Calculated properties

We ran hybrid DFT (HSE06) on BeSO4 (space group Pc, #7) and found that its calculated Eg is 8.82 eV.

When Cu3Cd4ThO12 (space group Im-3, #204) is calculated with DFT (r2SCAN), the magnetic moment is 0.00 μB/atom.

When LiCoBO3 (space group P-1) is calculated with DFT (r2SCAN), the formation energy is -2.06 eV/atom.

When YAuS2 (space group R-3m, #166) is calculated with r2SCAN+rVV10, the crystal density is 7.01 g/cm^3, the energy above the convex hull of competing phases is 285 meV atom⁻¹ and the cohesive energy of the solid is 4.83 eV/atom.

When Tl2GaTa3O10 (space group P1, #1) is calculated with DFT (r2SCAN), the cell volume per atom is 15.2 Å³ per atom.

When FeCoNiGe (space group Pmn2_1, #31) is calculated with DFT (r2SCAN), the elastic shear modulus is 44 GPa and the E is 122 GPa.

We ran DFT (r2SCAN) on BeB2O4 (space group Pc) and found that its calculated Eg is 9.12 eV.

When NaBaSF (space group P4/nmm, #129) is calculated with DFT (r2SCAN), the formation energy is -2.63 eV/atom.

When CoBeB (space group Pnma, #62) is calculated with DFT (PBE), the cell volume per atom is 8.3 Å³ per atom.

When MgV2O4 (space group I41/amd) is calculated with DFT (r2SCAN), the formation energy is -2.77 eV/atom.

We ran DFT (PBE) on IrPb (space group P6_3/mmc, #194) and found that its elastic shear modulus is 45 GPa and its E is 119 GPa.

When Fr2PbF4 (space group Fd-3m, #227) is calculated with DFT (r2SCAN), the cell volume per atom is 28.8 Å³ per atom.

We ran r2SCAN+rVV10 on CsMo3Te6 (space group P21/m) and found that its formation energy is -0.44 eV/atom.

We ran DFT (PBE) on L10 VRh and found that its cell volume per atom is 13.7 Å³ per atom. In experiments on VRh (P4/mmm), the volume is 13.58 Å³/atom (diffraction).

We ran DFT (r2SCAN) on Fe2CoPd (space group R-3m, #166) and found that its formation energy is 0.04 eV/atom.

We ran DFT (r2SCAN) on RbBi2F7 (space group Cmm2) and found that its magnetic moment is 0.00 μB/atom.

We ran hybrid DFT (HSE06) on Cs3IO4 (space group Imm2, #44) and found that its calculated Eg is 3.45 eV.

We ran HSE06 without dispersion (on r2SCAN+rVV10's structures) on IO2 (space group P2_1/c, #14) (scheme: MBD, parts: layers) and found that its exfoliation energy (HSE06, no vdW correction) is 4.3 meV/Å².

When MnSnF6 (space group Fm-3m) is calculated with r2SCAN+U, the magnetic moment is 0.00 μB/atom.

When TiSi (space group P2_13, #198) is calculated with a learned potential, on a structure that the potential relaxed and DFT didn't, the V_MLIP (MLIP-relaxed geometry, not DFT-relaxed) is 15.25 Å³ per atom, the MLFF formation energy E_form of the MLFF-optimised structure without DFT re-optimisation is -0.430 eV/atom and the MLP-predicted formation energy with respect to competing phases for a structure relaxed by the MLP only, without DFT is 278 meV atom⁻¹. As measured, TiSi (orthorhombic, Pnma) has a formation enthalpy of -39.2 kcal/mol.

We ran DFT (r2SCAN) on BaLu2ZnO5 (space group Immm, #71) and found that its crystal density is 8.72 g/cm^3, its energy above the convex hull of competing phases is 45 meV atom⁻¹ and its cohesive energy of the solid is 6.04 eV/atom.

When Ni2MnGe (space group Pmma) is calculated with DFT (r2SCAN), the cell volume per atom is 12.0 Å³ per atom.

When Heusler TmPd2Pb is calculated with DFT (PBE), the elastic shear modulus is 24.4 GPa and the E is 68 GPa.

When NaCu2InI6 (space group C2/m, #12) is calculated with r2SCAN+rVV10, the magnetic moment is 0.00 μB/atom.

When RbSbF6 (space group R-3, #148) is calculated with hybrid DFT (HSE06), the cell volume per atom is 17.7 Å³ per atom.

We ran DFT (r2SCAN) on HgF2 (space group P-6m2, #187) and found that its cell volume per atom is 15.5 Å³ per atom. When HgF2 (Fm-3m) is measured, the volume is 14.17 Å³/atom (diffraction).

When Rb2MnF5 (space group I4mm, #107) is calculated with r2SCAN+U, the formation energy is -2.91 eV/atom.

We ran DFT (PBEsol) on KBi2 (space group Fd-3m, #227) and found that its electron-phonon resistivity at 300 K along the direction of highest conductivity is 26.85 uOhm cm, its ratio of the largest to the smallest principal resistivity is 1.00, its Ziman resistivity ρe-ph at T = 77 K is 6.38 uOhm cm, its phonon-limited TCR at 300 K is 0.34 % per K, its τ_Drude(300 K) is 4.4 fs and its DFT-PBEsol intraband plasma frequency is 6.40 eV.

We ran HSEsol on CdGa2S4 (space group P-42m, #111) and found that its calculated Eg is 2.83 eV. When CdGa2S4 (I-4) is measured, the band gap is 3.44 eV (298 K, direct; nature of gap disputed, absorption).

When NiCrO(AsO4) (space group C2/c) is calculated with DFT (r2SCAN), the magnetic moment is 0.12 μB/atom.

When KMgCrF6 (space group R3m, #160) is calculated with r2SCAN+U, the formation energy is -3.33 eV/atom.

When AuTeCl (space group P2_1/m, #11) is calculated with r2SCAN+D4, the crystal density is 7.20 g/cm^3 and the energy above the convex hull of competing phases is 60 meV atom⁻¹.